{"formula": "β′-molybdenum trioxide", "case": "lutetium substitutional on molybdenum (site 1 of 2), 1 of 8 replaced", "xc": "HSE06", "remark": "doubtful", "calculated widest gap near the Fermi level [eV]": 1.925, "observed": "undoped MoO3 (Pnma): band gap = 2.8 eV (powder, diffuse reflectance)"}